At the r2SCAN meta-GGA level, Lu2InSn3O6 (C2/m) (-2% biaxial strain in the (010) plane) shows a density of states within about 0.4 eV of the Fermi level of 0.123 states/eV per atom and a mean in-plane stress, positive in tension of -4.918 GPa. According to DFT (PBEsol), RbNa4AuP2 (No. 166) has a hole mass (harmonic mean over directions) of 0.525 m_e, a shear modulus (Hill average) of 10.85 GPa, a Young's modulus (Hill average) of 27.81 GPa, an elastic constant C11 of 52.36 GPa and an elastic constant C12 of 23.11 GPa. According to CAM-B3LYP, SrCaMgSe3 (C2/c) has a calculated band gap of 5.8 eV. According to rev-vdW-DF2, PtBr2ClI (No. 12) has a shear modulus (Hill average) of 12.13 GPa, a Young's modulus (Hill average) of 31.29 GPa, a highest zone-centre vibration of the computed cell of 275.0 cm⁻¹ and a Poisson's ratio (Hill average) of 0.289. At the WC level, SrCaMgS3 (No. 15) shows a volume of 22 Å³ per atom. At the vdW-DF-cx level, Mg3NSb (No. 221) (-0.8% isotropic strain within the (001) plane) shows a calculated band gap of 0.8 eV. When Mg3NSb (Pm-3m) is measured, the smallest direct gap is 1.3 eV (film, 295 K, optical absorption onset). At the rVV10 level, La3HF2Cl6 (No. 8) shows a shear modulus (Hill average) of 17.03 GPa, a Young's modulus (Hill average) of 43.50 GPa, a highest zone-centre vibration of the computed cell of 1060 cm⁻¹, an energy of mixing from LaHCl2 and LaFCl2 in the R3m structure of 0.182 meV/atom and a Poisson's ratio (Hill average) of 0.278. At the optB88-vdW level, A15 Ti3Ir shows a formation energy of -0.6 eV per atom.